DFT results

| Formula | Space group | System | expt. | Method | Remark | Result |
|---|---|---|---|---|---|---|
| Li4SSe | P4/mmm | neutral S vacancy, 48-atom cell, from the pure elements | - | PBEsol | - | formation energy 4.6 eV |
| Ba4Au3Al | Pmm2, #25 | neutral Vac_Al, 32-atom host supercell, chemical potentials taken from the elemental phases | - | PBEsol | - | formation energy 0.3 eV |
| Ba2Pd4AuGe3 | P-4m2, #115 | - | - | r2SCAN | - | lattice parameter a 4.574 angstrom; c-axis length 10.25 angstrom |
| InAl6Sb7 | R3m, #160 | neutral Vac_Al (site 6 of 6), 42-atom host supercell, chemical potentials taken from the elemental phases | - | HSE06 | doubtful: it includes the strain energy of another functional's geometry | formation energy 3.5 eV |
| Mo2VSe5Te | Cm, #8 | two-dimensional structure, 1L | - | HSE12s | - | calculated E_gap 0.5 eV |
| GeSi4C | Imm2, #44 | neutral C_Si (next to 1 Ge and 3 Si), 30 atoms per supercell | - | GFN1-xTB (tight binding) | - | mean density of states in a window of roughly ±0.4 eV centred on E_F 0.060 states/eV per atom |
| Y2H2ClI3 | P3m1, #156 | Se_Cl, on 1 of 4 sublattice sites | - | HSE03 | - | calculated largest gap near E_F 3.081 eV; calculated E_gap (HOMO-LUMO) 0.240 eV; net spin magnetisation per cell 1 μB; maximum local spin moment 0.535 μB |
| Ag5Cu4 | Fmm2, #42 | (100) surface, 7.8 Å thick layer | - | HSE12 | doubtful | electron work function 4.1 eV |
| 4H-Ag | - | - | volume 18.04 Å³/atom (diffraction) | EAM (force field) | - | atomic volume 17 Å^3/atom |
| Cs3MnH5 | I4/mcm, #140 | neutral H_i, 36-atom host supercell, chemical potentials taken from the elemental phases | - | r2SCAN | - | formation energy 0.2 eV |
| AsSeCl | P6_3mc, #186 | - | - | rVV10 | - | E_f -0.5 eV atom⁻¹ |
| Sr4Mg5La | P4/mmm, #123 | (101) surface, 12.0 Å thick layer | - | HSE06 | - | calculated E_gap 0.0 eV |